Calculated properties

## Cd4SiSe6 (Cc)
r2SCAN's bands fitted to HSE06's (with spin-orbit coupling) results
E_g of the adopted band structure in HSE06 with spin-orbit interaction: 1.73 eV

## Ti4ScN6 (Cmcm), wavelength: 5000, thickness: 10
r²SCAN results
plasma energy (minimum over polarisation directions): 1.19 eV
second-highest principal plasma energy divided by the highest: 0.41
reflectivity at 5000 nm: 66 %
quasi-static Q_LSPR (−ε_1/ε_2) at 5000 nm: 1.37
CIELAB lightness: 64
color coordinate a*: -2

## La2Sr2O5 (C2/m)
r²SCAN results
mass of H₂O taken up from ice in the first step relative to the material's initial mass: 6.8 %

## vanadium nitride (Fm-3m)
GGA-PBEsol results
atomic volume: 8 Å³/atom
experimental value: volume = 8.82 Å³/atom (293 K, diffraction)

## orthorhombic perovskite lanthanum scandate
r²SCAN results
highest principal lattice thermal conductivity (LTC) at 300 K from an r2SCAN phonon BTE calculation: 5.51 W/m-K

## SrLaNiRuO6 (Pc)
HSE06, on the structure from r2SCAN+U results
ion-clamped dielectric constant from the HSE06 hybrid functional: 5.62

## Hg2MgSe3 (Imm2)
AMSET without the carriers' screening of phonons (r2SCAN's bands fitted to HSE06's, with spin-orbit coupling) results
relative contribution of polar optical phonons to electron scattering in the pure crystal at 600 K: 98 %
n-type power factor anisotropy at 600 K (AMSET, best-axis peak over worst-axis value at the same doping): 1.1
peak n-type thermoelectric power factor S²σ at 600 K along the most favorable axis, from AMSET: 3.2 μW/(cm K²)
AMSET n-type conductivity at 600 K for n = 10¹⁹ cm⁻³: 191 S/cm
electron mobility at n = 10¹⁹ cm⁻³ and 600 K (AMSET): 119 cm²/Vs

## L10 FeNi (P4/mmm)
G0W0 from PBEsol results
inelastic lifetime τ of 2 eV electrons from PBEsol-based G0W0: 2.9 fs
electron λ_inel (2 eV, G₀W₀ on PBEsol): 1.4 nm
electron λ_inel (5 eV, G₀W₀ on PBEsol): 1.3 nm
inelastic lifetime τ of 2 eV holes from PBEsol-based G0W0: 2.6 fs
inelastic mean free path λ_h for holes at 2 eV from one-shot GW with a PBEsol starting point: 0.7 nm
majority-to-minority electron IMFP ratio λ↑/λ↓ at 2 eV from G₀W₀ with a PBEsol starting point: 16.6

## IrPtTe3 (R-3m)
r2SCAN+rVV10 results
E_f: -0.3 eV/atom

## Os5Sc2B4 (Pbam)
r²SCAN results
shear modulus: 161 GPa
tensile modulus: 408 GPa

## AlBa2 (C2/m)
optB86b-vdW results
E_f: -0.1 eV/atom

## CBTSe (Ama2)
Boltzmann equation in r2SCAN+rVV10 results
off-diagonal fraction κ_OD/κ_L at 300 K (BTE, r2SCAN): 12.00 %
anisotropy factor κ_lat(max)/κ_lat(min) at T = 300 K from the BTE with the r2SCAN meta-GGA: 1.43
r2SCAN BTE phonon thermal conductivity κ_ph in the direction of poorest heat conduction at 300 K: 1.08 W/m-K
average phonon linewidth-to-frequency ratio at 300 K from the Boltzmann transport equation with r2SCAN: 4.60 %
directionally averaged lattice thermal conductivity κ_L at 300 K from the r2SCAN phonon BTE: 1.32 W/m-K
orientationally averaged lattice contribution to the thermal conductivity for a crystallite size of 20 nm at 300 K (vdW-corrected r2SCAN): 0.577 W/m-K

## wurtzite-stannite copper cadmium germanium sulfide
r2SCAN, of the electrons alone, at long wavelengths results
birefringence magnitude: 0.128
optical index n: 2.797

## GaSbS3(130) surface (Cmc21)
r2SCAN+rVV10 results
remark: perhaps lowered by a distortion
E_surf: 0.4 J/m2

## Heusler AlMnPd2(110) surface
r²SCAN results
E_surf: 1.4 J/m2

## ZnSiAsP (Cc)
HSE06 with spin-orbit coupling where it matters, at 300 K results
HSE06 density-of-states hole mass m_dh: 0.38 mₑ

## ScKP4O12 (C2/c)
r2SCAN+rVV10 results
E_f: -2.6 eV/atom

## Zn3Hf3N (Fd-3m)
r2SCAN, from the optical spectrum results
Drude plasma energy ħω_p: 2.02 eV

## Na2AuAs (Cmcm)
r²SCAN results
atomic volume: 22 Å³/atom

## Ta2NiMg2O8 (C2/c)
HSE06, on the structure from r2SCAN+U results
electronic contribution to the dielectric constant: 3.90

## ZnLaPO (P4/nmm)
HSE results
computed bandgap: 1.4 eV
experimental value: band gap = 1.5 eV (approximate)

## α-bismuth oxide
HSEsol results
E_f: -1.2 eV/atom
experimental value: formation enthalpy = -570.7 kJ/mol (298 K, Kubaschewski thermochemical tables)

## barium disulfide (C2/c)
HSEsol results
total magnetic moment per atom: 0.0 μB per atom

## Sc2O(01-11) surface (P-3m1)
r²SCAN results
workfunction: 3.2 eV

## SrTeO4 (Pbcn)
HSE results
atomic volume: 15 Å³/atom
experimental value: volume = 15.40 Å³/atom (295 K, diffraction)

## praseodymium oxyselenide (P-3m1)
r2SCAN+rVV10 results
remark: 4f moments left out
total magnetic moment per atom: 0.0 μB per atom

## CdAg2SiTe3Se (Cm)
HSE results
computed bandgap: 1.1 eV

## inverse spinel NiFe2O4 (Imma)
Boltzmann equation in the hybrid HSE06 results
remark: without scattering by spins
κ_ph anisotropy ratio (max/min, 300 K, HSE06-BTE): 1.07
smallest principal value of the HSE06 BTE lattice thermal conductivity tensor at 300 K: 26.58 W/m-K
Tr(κ_ph)/3 at 300 K at the HSE06 level: 27.5 W/m-K
experimental value: NiFe2O4 (Fd-3m): thermal conductivity = 12.3 W/(m K) (polycrystal, 93.3% dense, 300 K, laser flash diffusivity)

## W4Nb(20-1) surface (C2/m)
r²SCAN results
workfunction: 4.3 eV

## Rb2Hg(TeO3)2 (R-3m)
HSE results
atomic volume: 20 Å³/atom

## Zn2BaSi2O7 (Cmcm)
HISS results
band gap calculated with HISS: 6.21 eV
computed smallest vertical gap relative to the band gap E_g, both from HISS: 0.16 eV

## AuNi2TeO6 (P1)
HSE results
remark: without scattering by spins
300 K lattice thermal conductivity (LTC) along a from the Peierls–Boltzmann equation using HSE06: 6.72 W/m-K
κ_ph,b (300 K, HSE06 BTE): 5.41 W/m-K
lattice thermal cond. κ_latt ∥ c (T = 300 K, HSE06, Boltzmann eq.): 6.03 W/m-K
orientation-averaged phonon thermal conductivity at 300 K excluding phonon-isotope scattering (BTE with the HSE06 hybrid functional): 5.72 W/m-K
κ_ph at 300 K along the most thermally conductive direction, from the BTE at the HSE06 level: 6.93 W/m-K